Simulation summary

chalcopyrite CuAlS₂ by rSCAN → electron band mass 0.23 m_e [lab value: electron mass 0.12 m_e (single crystal, exciton reflectivity analysis)]
MgHfO₃ (space group R3c) by PBE → D_calc 7.195 g/cm3, average nearest-neighbor distance 2.044 Å, lattice parameter along the a axis 5.294 Å, c lattice constant 14.30 Å, avg. NN distance at the Mg site (3 neighbors) 2.065 Å
K₃Mn₂F₉ (space group P1) by PBE+U → total magnetic moment per atom 0.6 μB per atom
Pb₃TeO₆ (space group Cmcm) by HSE06@PBE → computed lowest direct bandgap 2.156 eV
ordered Si₀.₂₅Ge₀.₇₅ (space group P6̄m2), ε_[11̄00] = -1%, uniaxial by PBEsol → lowest optical phonon frequency at Γ (imaginary shown as negative) 49.21 cm-1
Sc₂GaN₃ (space group Immm), in the unit cell of Sc₂InN₃ by revPBE → computed lowest direct bandgap 1.519 eV
ordered In₀.₃₇₅Ga₀.₅Al₀.₁₂₅As (space group Pm), in the unit cell of In₃Ga₄AlP₈ by PBE+D3 → computed lowest direct bandgap 0.546 eV
SiC (space group Cm) by MACE-MPA-0 (machine-learned potential) → formation energy per atom 0.4 eV/atom [lab value: SiC (3C, F-43m): formation enthalpy -62.7 kJ/mol (298 K)]
Sc₂PBr (space group P4/mmm), 12 GPa by RPBE → V/N 17 Å³/atom
AuAlSe₂ (space group P3m1), in the unit cell of AuGaSe₂ by r2SCAN → electronic DOS in a window of about ±0.2 eV centered on the Fermi energy 0.159 states/eV per atom, average vF 3.529 10⁵ m/s
CdSnI4 (space group C2/m) by LDA → formation energy per atom -0.9 eV/atom
rutile VO₂ (space group P4₂/mnm), under uniaxial strain of +2% in the [001] direction, other dimensions fixed by PET-OMat-S (machine-learned potential) (remark: doubtful: it relaxed to a cell whose proportions differ from the given one's by over 8%) → ΔE vs. the undeformed cell 4.375 meV per atom, uniaxial stress (tension positive) 6.836 GPa
β1-Ni₃Si, +2% isotropic strain within the (001) plane by WC → average vF 1.742 10⁵ m/s
rock-salt ZrN (space group Fm-3m) by PET-OMat-S (machine-learned potential) (remark: without LO-TO splitting) → highest Γ-point phonon frequency 462 cm-1
ordered Ge₀.₂Si₀.₈C (space group R3m) by LDA → formation energy per atom 0.4 eV/atom
RbC₈ (space group P6/mmm), +1.5% isotropic strain within the (0001) plane by PBEsol → electronic DOS in a window of about ±0.2 eV centered on the Fermi energy 0.234 states/eV per atom, ΔE vs. the undeformed cell 11.31 meV per atom, average in-plane stress (tensile positive) 9.242 GPa
ordered Sn₀.₄Si₀.₆C (space group P3m1) by PBE → computed E_gap 1.1 eV
Na₂HCl (space group R3̄m) by PBE+D2 → formation energy per atom -1.1 eV/atom
BaFe2ZrO6 (space group P4/mmm) by r2SCAN → formation energy per atom -2.2 eV/atom
rhombohedral graphite (C) (space group R-3m), -1% biaxial strain in the (0001) plane by GFN1-xTB (tight binding) → V/N 8 Å³/atom [lab value: unstrained C (R-3m): volume 8.74 Å³/atom (diffraction)]
SnHfSiO6 (space group P2), -3% uniaxial strain along [010] by LDA → lattice parameter along the a axis 5.637 Å, b lattice parameter 6.092 Å, c lattice constant 5.719 Å, D_calc 3.976 g/cm3, average nearest-neighbor distance 1.749 Å, shortest O–neighbor distance in the first coordination shell 1.616 Å
In₃PAs₂ (space group Imm2) by r2SCAN+D3(BJ) → computed lowest direct bandgap 0.447 eV [lab value: In3PAs2 (alloy, F-43m): band gap 0.7 eV (0 K, transmission edge and photoluminescence)]
ordered AlP₀.₂₅As₀.₅Sb₀.₂₅ (space group P3m1) by PBEsol → C13 35.20 GPa, C33 142.1 GPa, C44 28.69 GPa, ν_VRH 0.278, empirically estimated Vickers hardness 5.433 GPa, speed of sound (longitudinal, polycrystalline) 5.698 km s⁻¹
SnPbGe₂ (space group Pmm2), ε_[001] = +0.8%, uniaxial by PBE → distance from Sn to its farthest first-shell neighbor 2.922 Å, average strain perpendicular to the loading direction -0.253 %
Cs₂LiGaBr₆ (space group P4/mmm) by PBE → V/N 34 Å³/atom
MgZnO2 (space group P4/mmm), +1.5% biaxial strain in the (001) plane by PBEsol → strain perpendicular to the (001) plane -1.239 %
ZnCl₂, sheet, biaxial strain ε∥ = +2% by PBE → electron affinity χ 3.6 eV
Cs2AgBiCl6 double perovskite (space group Fm-3m), -3.6% biaxial strain in the (111) plane, other dimensions held by r2SCAN → electron band mass 0.38 m_e
Hf₂ZrVN₄ (space group Cmmm) by PET-OMat-S (machine-learned potential) → K0 249 GPa
ordered W₀.₅Mo₀.₅S₀.₅Se₁.₅ (space group P3m1), ε_[112̄0] = +0.8%, uniaxial by PBE+D3(BJ) → lattice parameter along the a axis 3.249 Å, c lattice constant 25.17 Å, D_calc 7.883 g/cm3, average nearest-neighbor distance 2.488 Å, shortest S–neighbor distance in the first coordination shell 2.411 Å, distance from S to its farthest first-shell neighbor 2.424 Å
Co₄NiSi₁₀ (space group Immm), 2 GPa by SevenNet-0 (machine-learned potential) → V/N 13 Å³/atom
La₂YAl₃O₉ (space group P4/mmm), +1.5% isotropic strain within the (001) plane by PBEsol → electron band mass 0.51 m_e